Simulation summary

Calculations on Cu2HgBrCl2I (space group P1) (+0.8% biaxial strain in the (001) plane) with PBEsol yield a V/N of 26.6 Å³ per atom. With PET-OMat-S (machine-learned potential), we obtain for CsAuC2 (space group P4/mmm) a V/N of 31.7 Å³ per atom. In experiments on unstrained MgTe (P63mc), the volume is 32.42 Å³/atom (diffraction). With PBEsol, we obtain for zincblende MgTe (biaxially strained by -3% in the (111) plane) a V/N of 32.2 Å³ per atom. Calculations on Sr2CN2F2 (space group P-3m1) with B1WC yield a V/N of 16.5 Å³ per atom. With N12, we obtain for Zr2PdAl2 (space group P4/mbm) a V/N of 18.3 Å³ per atom. With PET-OMAD-S (machine-learned potential), we obtain for Cu2ZrHf (space group P4mm) a V/N of 16.6 Å³ per atom. With HSE06, we obtain for CaSrCl2 (space group R-3m) a V/N of 37.3 Å³ per atom. With HSE06, we obtain for Hf2Ru (space group P4/mmm) a V/N of 18.7 Å³ per atom. With HSE06, we obtain for BiIn4 (space group P-3m1) a V/N of 28.0 Å³ per atom. Calculations on Cd3MgSe2S2 (space group Cmm2) with MACE-MPA-0 (machine-learned potential) yield a V/N of 27.4 Å³ per atom. With r²SCAN, we obtain for CaZn3 (space group Pm-3m) a V/N of 19.5 Å³ per atom. With PET-OMat-S (machine-learned potential), we obtain for PtAg2Cu (space group Cmmm) a V/N of 15.8 Å³ per atom.